Task: estimate the PBE+U result for AlCdGd3S7 in #173.
Answer: enthalpy of formation -1.9 eV/atom

Task: estimate the Tersoff (force field) result for quartz (O2Si) in #152 ((0001) in-plane biaxial strain of -2%).
Answer: V/N 13 Å³/atom
As measured, unstrained O2Si (P3121) has a volume of 12.56 Å³/atom (diffraction).

Q: What does PBE give for YFeTe3 in Pm-3m?
A: The density of states within about 0.2 eV of the Fermi energy is 1.370 states/eV per atom, the spin polarization near the Fermi level is -58.77 % and the max. atomic spin moment ms is 2.260 Bohr magnetons.

Task: estimate the PBEsol result for AlGa2InO6 in #146 (in the ScInGa2O6 lattice) (remark: doubtful).
Answer: harmonic mean of the directional hole effective masses 1.716 m_e

Q: What does SevenNet-0 (machine-learned potential) give for InLaO3 in #156?
A: The enthalpy of formation is -2.4 eV/atom.

Task: estimate the PBE+SOC result for B2 AuLi (remark: without LO-TO splitting).
Answer: highest Γ-point phonon frequency 334 1/cm

Q: What does PBEsol give for AlAuO6Ti2 in #25?
A: The V/N is 14 Å³/atom.

Task: estimate the LDA result for Tl4HfSnF12 in P-3m1.
Answer: calculated band gap 4.1 eV

Task: estimate the MACE-MPA-0 (machine-learned potential) result for Si2TiV in #71 (uniaxial strain ∥ [001]: +3%).
Answer: V/N 14 Å³/atom

Q: What does WC give for luberoite (Pt5Se4) ((001) in-plane biaxial strain of -4.5%)?
A: The calculated band gap is 0.0 eV.

Task: estimate the GLLB-SC result for ordered chalcopyrite P2SnZn (uniaxial strain ∥ [001]: +1.5%).
Answer: calculated band gap 1.6 eV
Experimentally, P2SnZn (chalcopyrite, I-42d) has a band gap of 1.45 eV (300 K, direct, undoped).

Task: estimate the PBEsol result for ZrMo3N4 in C2/m.
Answer: density of states within about 0.2 eV of the Fermi energy 0.510 states/eV per atom

Task: estimate the PBE result for B2 PdZn in #221.
Answer: density of states within about 0.2 eV of the Fermi energy 0.434 states/eV per atom and average electron speed at the Fermi level 6.557 10⁵ m/s

Q: What does r²SCAN give for delta-NTa in #225 (remark: doubtful: it includes the strain energy of another functional's geometry)?
A: The enthalpy of formation is -0.9 eV/atom.
Experiment gives NTa (phase not stated) a formation enthalpy of -252 kJ/mol (298 K).

Task: estimate the r²SCAN result for ordered Zr0.25Hf0.75O2 in #10 (remark: doubtful).
Answer: electron band mass 0.96 m_e

Q: What does r2SCAN+rVV10 give for PbSiCSn in Pmm2 (+2% uniaxial strain along [010], other dimensions held)?
A: The density of states within about 0.2 eV of the Fermi energy is 0.254 states/eV per atom and the average electron speed at the Fermi level is 9.263 10⁵ m/s.